With EAM (force field), we obtain for L12 TaCo3 (Pm-3m, cubic) (uniaxially strained by +3% along [111]) a volume of 12.5 Å³/atom. Experiment gives unstrained TaCo3 (Pm-3m) a volume of 12.36 Å³/atom (diffraction).
With GW (G0W0 from r2SCAN), we obtain for MgCd6ZnS8 (P-42m, tetragonal) (under 4 GPa) a calculated band gap of 2.82 eV.